Dy7Co4InGe12 (P4/m): theory against experiment

### Lattice constant c
| source | value | notes |
|---|---|---|
| experiment | 4.178 Å | 293 K, diffraction |
| DFT-PBE | 4.207 Å | calculated |

### Lattice constant a
| source | value | notes |
|---|---|---|
| experiment | 10.352 Å | 293 K, diffraction |
| DFT-PBE | 10.38 Å | calculated |

### Volume
| source | value | notes |
|---|---|---|
| experiment | 18.66 Å³/atom | 293 K, diffraction |
| DFT-PBE | 18.87 Å³/atom | calculated |
| DFT-r2SCAN | 18.47 Å³/atom | calculated |